First-principles data

ordered Ta0.5Nb0.5Mo (P2/m, monoclinic) by r²SCAN => average DOS within approximately ±0.2 eV of the Fermi level 0.661 states/eV per atom, Fermi velocity averaged over the Fermi surface 6.174 10⁵ m/s, VRH shear modulus G 75.40 GPa, Hill-averaged Young's modulus 203.9 GPa, direction-averaged ωp 7.667 eV, direction-averaged ρλ 6.938 10⁻¹⁶ Ω m²
Ta2NbRu3 (P4/mmm, tetragonal) by vdW-DF-cx => average DOS within approximately ±0.2 eV of the Fermi level 0.731 states/eV per atom
rocksalt titanium carbide (Fm-3m, cubic) by DFT-LDA => average DOS within approximately ±0.2 eV of the Fermi level 0.149 states/eV per atom, direction-averaged ωp 3.544 eV, direction-averaged ρλ 24.07 10⁻¹⁶ Ω m²
rocksalt zinc sulfide (Fm-3m, cubic) by LDA (VWN) (remark: doubtful) => average DOS within approximately ±0.2 eV of the Fermi level 0.157 states/eV per atom
TaTi2C3 (P-3m1, trigonal), at the lattice parameters of ZrTi2C3 by GGA-PBEsol => average DOS within approximately ±0.2 eV of the Fermi level 0.269 states/eV per atom, direction-averaged ωp 5.032 eV, basal-plane Drude plasma energy ħω_p 4.958 eV, ωp ∥ c 5.176 eV, direction-averaged ρλ 12.59 10⁻¹⁶ Ω m², basal-plane ρλ 13.03 10⁻¹⁶ Ω m²
AuY (Pm-3m, cubic), at the lattice parameters of MgY by GGA-PBEsol => average DOS within approximately ±0.2 eV of the Fermi level 0.633 states/eV per atom, Fermi velocity averaged over the Fermi surface 5.798 10⁵ m/s, direction-averaged ωp 4.850 eV, direction-averaged ρλ 13.61 10⁻¹⁶ Ω m²
Li2CuSb (P63/mmc, hexagonal) by rSCAN => average DOS within approximately ±0.2 eV of the Fermi level 0.074 states/eV per atom
TaTiSi (P3m1, trigonal) by PW91 => average DOS within approximately ±0.2 eV of the Fermi level 0.700 states/eV per atom, Fermi velocity averaged over the Fermi surface 3.359 10⁵ m/s, direction-averaged ωp 3.927 eV, basal-plane Drude plasma energy ħω_p 4.703 eV, ωp ∥ c 1.427 eV, direction-averaged ρλ 13.63 10⁻¹⁶ Ω m²
rocksalt lanthanum phosphide (Fm-3m, cubic), at p = 8 GPa by rSCAN => average DOS within approximately ±0.2 eV of the Fermi level 0.081 states/eV per atom
TiMoN (P3m1, trigonal) by DFT-LDA => average DOS within approximately ±0.2 eV of the Fermi level 0.403 states/eV per atom, Fermi velocity averaged over the Fermi surface 4.930 10⁵ m/s
AlB2-type magnesium diboride (P6/mmm, hexagonal), at p = 20 GPa by WC => average DOS within approximately ±0.2 eV of the Fermi level 0.222 states/eV per atom, Fermi velocity averaged over the Fermi surface 8.713 10⁵ m/s
PdCuSnSb (P3m1, trigonal), at the lattice parameters of PdAuSnSb by GGA-PBE => average DOS within approximately ±0.2 eV of the Fermi level 0.448 states/eV per atom, Fermi velocity averaged over the Fermi surface 8.193 10⁵ m/s
Ge2Sn (I41/amd, tetragonal) by GGA-PBEsol => average DOS within approximately ±0.2 eV of the Fermi level 0.085 states/eV per atom, VRH shear modulus G 33.09 GPa, Hill-averaged Young's modulus 82.91 GPa, C11 102.4 GPa, C12 24.80 GPa, C13 40.01 GPa
Heusler ScPd2Al by MS2 => average DOS within approximately ±0.2 eV of the Fermi level 0.456 states/eV per atom, Fermi velocity averaged over the Fermi surface 6.626 10⁵ m/s
TaSiAs (P4/nmm, tetragonal) by r²SCAN => average DOS within approximately ±0.2 eV of the Fermi level 0.240 states/eV per atom
yttrium monoselenide (Fm-3m, cubic), at the lattice parameters of YS by GGA-PBE => average DOS within approximately ±0.2 eV of the Fermi level 0.426 states/eV per atom, Fermi velocity averaged over the Fermi surface 9.628 10⁵ m/s
vacancy-ordered double perovskite cesium hexachlorotungstate(IV) by r²SCAN => average DOS within approximately ±0.2 eV of the Fermi level 1.403 states/eV per atom
C54 titanium disilicide (Fddd, orthorhombic) by r²SCAN => average DOS within approximately ±0.2 eV of the Fermi level 0.343 states/eV per atom, direction-averaged ωp 5.335 eV, direction-averaged ρλ 12.04 10⁻¹⁶ Ω m² [experiment: plasma energy = 4.2 eV (Drude fit to optical constants)]
AlTi (P63/mmc, hexagonal) by r²SCAN => average DOS within approximately ±0.2 eV of the Fermi level 1.064 states/eV per atom, Fermi velocity averaged over the Fermi surface 3.236 10⁵ m/s, VRH shear modulus G 53.21 GPa, Hill-averaged Young's modulus 138.0 GPa, C11 149.8 GPa, C12 92.66 GPa [experiment: AlTi (P4/mmm): shear modulus = 58.5 GPa (single crystal, relaxed, resolved on {111}<11-2> slip system, from measured elastic constants), Young's modulus = 176 GPa]
InAuPdCu (P3m1, trigonal), at the lattice parameters of InAuPdSn by DFT-LDA => average DOS within approximately ±0.2 eV of the Fermi level 0.350 states/eV per atom, Fermi velocity averaged over the Fermi surface 7.528 10⁵ m/s
A15 V3Si (Pm-3n) by DFT-LDA => average DOS within approximately ±0.2 eV of the Fermi level 1.522 states/eV per atom
α-zirconium (P63/mmc, hexagonal), uniaxial strain ε = +1.2% along [11-20] by PW91 => average DOS within approximately ±0.2 eV of the Fermi level 1.032 states/eV per atom, energy difference ΔE with respect to the unstrained lattice 0.932 meV atom⁻¹, stress along the uniaxial loading direction (positive for tension) 0.984 GPa
B2 cobalt aluminide (Pm-3m, cubic) by GGA-PBE => average DOS within approximately ±0.2 eV of the Fermi level 0.446 states/eV per atom, direction-averaged ωp 3.978 eV, direction-averaged ρλ 17.10 10⁻¹⁶ Ω m²
CsCl-type LiHg (Pm-3m, cubic) by GGA-PBE => average DOS within approximately ±0.2 eV of the Fermi level 0.316 states/eV per atom, Fermi velocity averaged over the Fermi surface 11.44 10⁵ m/s, VRH shear modulus G 16.73 GPa, Hill-averaged Young's modulus 42.66 GPa, C11 44.52 GPa, C12 25.16 GPa